Computed values

Formula	Space group	Method	Remark	Result	expt.
Sr2Ca2As2O	I4/mmm	HSE06	-	calculated minimum direct band gap 1.77 eV; calculated band gap including spin-orbit coupling 1.66 eV	-
orthorhombic Ca7Sn3O2	#65	r²SCAN	-	density 3.94 g/cm3; formation energy ΔEcp relative to the most competing phases 90 meV per atom; cohesive energy of the solid 4.04 eV per atom; total density of states (TDOS) at EF 0.34 per eV per atom	-
monoclinic Hg11Cd12FeO24	#12	r²SCAN	-	cell volume per atom 15.7 Å³ per atom	-
(001) D022-TiGa3 surface	#139	r²SCAN	-	surface formation energy 1.55 J/m²	-
tetragonal Zr3Ge2	#127	r²SCAN	-	cell volume per atom 19.5 Å³ per atom	-
monoclinic YNbO4	#13	HSE06	-	calculated band gap Eg 5.06 eV	YNbO4 (C2/c): optical gap 4.1 eV (absorbance spectrum)
(100) crednerite CuMnO2 surface	-	r2SCAN+U	-	adsorption energy of H2O at a cation site -0.43 eV; adsorption energy of CO at a cation site -0.27 eV; E_ads(CO) − E_ads(H2O) on a metal or metalloid ion 0.16 eV	-
monoclinic ZnMoO4	#13	r2SCAN+U+rVV10	-	K0 159 GPa	-
Ba2TiSi2O8	P4bm	r2SCAN, of the electrons alone, at long wavelengths	-	birefringence Δn 0.030; n 1.778	size of the birefringence 0.01 (fresnoite, single crystal, at 589 nm, synthetic), refractive index 1.775 (fresnoite)
rhombohedral Sr4PtO6	#167	r2SCAN+rVV10	-	cell volume per atom 14.7 Å³ per atom	volume 14.81 Å³/atom (diffraction)
Sc3IrO6	R-3	HSE06	-	magnetization M 0.00 μ_B/atom	-
orthorhombic CaPtCuZn4	#65	r²SCAN	-	K0 95 GPa	-
cubic double perovskite Sr2AlNbO6	-	HSE06	-	calculated band gap Eg 4.53 eV	-
monoclinic Cs3YTe3	#12	r²SCAN	-	magnetization M 0.00 μ_B/atom	-
monoclinic Cu2TiTe3	#12	r2SCAN+rVV10	-	cell volume per atom 23.2 Å³ per atom	volume 23.34 Å³/atom (diffraction)
tetragonal BiZr2O2	#139	r²SCAN	-	ΔHf -2.37 eV per atom	-
Co16Si15P	Fm-3m	r²SCAN	-	ΔHf -0.29 eV per atom	-
PbHf15O32	Im-3m	r²SCAN	-	ΔHf -3.59 eV per atom	-
Ta24W7Bi	Fmmm	r²SCAN	-	cell volume per atom 17.7 Å³ per atom	-
Cs2CdSe2	Ibam	HSE06	-	cell volume per atom 39.4 Å³ per atom	-
BGO (Bi4Ge3O12)	-	HSE06	-	calculated band gap Eg 4.99 eV	band gap 4.1 eV (eulytite, 298 K, approximate)
orthorhombic La4PdCu3	#25	r²SCAN	the magnetic order is undecided	magnetization M 0.03 μ_B/atom	-
γ-CuMoO4	-	HSE06	-	calculated minimum direct band gap 3.54 eV; density 4.72 g/cm3; formation energy ΔEcp relative to the most competing phases 33 meV per atom	-
tetragonal K2ZnGeTe4	#121	HSE06	-	calculated minimum direct band gap 1.37 eV; calculated band gap including spin-orbit coupling 0.96 eV	-
orthorhombic Ti2Ni3Ir3	#47	r²SCAN	-	ΔHf -0.62 eV per atom	-
rhombohedral Li2In3SbO8	#166	r²SCAN	-	density 5.61 g/cm3; formation energy ΔEcp relative to the most competing phases 45 meV per atom; cohesive energy of the solid 4.38 eV per atom	-
monoclinic BaAl4Se7	#7	PBEsol	-	shear modulus μ 15 GPa; Young's modulus 38 GPa	-
Zr6FeAl2	P-62m	r²SCAN	-	minimum swap energy ΔE_swap over pairs of unlike atoms 0.79 eV	-
trigonal Ca17PbGa18Se18S27	#156	vdW-DF-cx	-	density 3.78 g/cm3; formation energy ΔEcp relative to the most competing phases 41 meV per atom	-
triclinic La2MgMoO6	#2	r2SCAN+U	-	density 6.47 g/cm3; formation energy ΔEcp relative to the most competing phases -8 meV per atom	-
(010) beta-Ga2Se3 surface	#9	HSE06, as a correction to r2SCAN+rVV10	-	IP (HSE06) 5.89 eV; EA (HSE06) 3.75 eV	-
rhombohedral TlNi3S3	#148	r²SCAN	-	density 6.04 g/cm3; formation energy ΔEcp relative to the most competing phases 57 meV per atom; cohesive energy of the solid 3.95 eV per atom; total density of states (TDOS) at EF 0.62 per eV per atom	-